First-principles data

Task: estimate the r2SCAN result for K2Mn3HfF12 (potassium manganese hafnium fluoride) (R-3m, no. 166).
Answer: highest spin magnetic moment among all atomic sites 4.620 Bohr magnetons

Q: What does PBE give for face-centered cubic palladium?
A: The cell volume per atom is 15 Å³/atom.
Measurements on it find a volume of 14.71 Å³/atom (diffraction).

Task: estimate the PBE result for Ta2Nb2CN3 (P-6m2, no. 187) ((0001) biaxial strain, ε = +0.8%).
Answer: lattice parameter along the a axis 3.120 angstrom, unit-cell edge length c 10.58 angstrom, crystal density 11.20 g cm⁻³, mean nearest-neighbour (NN) spacing 2.212 angstrom, shortest center-to-vertex distance in the Ta coordination polyhedron 2.187 angstrom and distance from Ta to its farthest first-shell neighbor 2.282 angstrom

Task: estimate the PET-OMat-S (machine-learned potential) result for Pb3Si3N8 (R3, no. 146).
Answer: frequency of the lowest Γ-point optical mode (negative values denote imaginary frequencies) 61.03 1/cm

Task: estimate the LDA result for Sn2Si4C3Ge3 (P3m1, no. 156) (P = 2 GPa).
Answer: electronic density of states near the Fermi level (within about 0.4 eV) 0.269 states/eV per atom

Task: estimate the PBE result for CoNiGe2 (Pmc21) (-1.5% biaxial strain in the (100) plane).
Answer: cell volume per atom 13 Å³/atom

Task: estimate the PET-MAD-S 1.6 (machine-learned potential) result for Sc3AlN4 (scandium aluminum nitride) (I4/mmm, no. 139) ((001) biaxial strain, ε = -0.5%).
Answer: cell volume per atom 11 Å³/atom

Task: estimate the PET-OMAD-S (machine-learned potential) result for In2GaS3 (indium gallium sulfide) (P-3m1, no. 164).
Answer: bulk elastic modulus 53 GPa

Q: What does PET-MAD-S 1.6 (machine-learned potential) give for NbTiGa6 (C2/m)?
A: The frequency of the lowest Γ-point optical mode (negative values denote imaginary frequencies) is 77.17 1/cm.

Task: estimate the revPBE result for LuYTa2O8 (lutetium yttrium tantalum oxide) (P2, no. 3).
Answer: computed energy band gap 4.1 eV

Q: What does SevenNet-0 (machine-learned potential) give for Pd2GeSi (Pmc21, no. 26)?
A: The frequency of the lowest Γ-point optical mode (negative values denote imaginary frequencies) is 52.70 1/cm.

Q: What does PBEsol0 give for MgCd3Zn2O6 (magnesium cadmium zinc oxide) (Cm, no. 8) ((001) biaxial strain, ε = +1.6%)?
A: The computed direct band gap is 2.345 eV.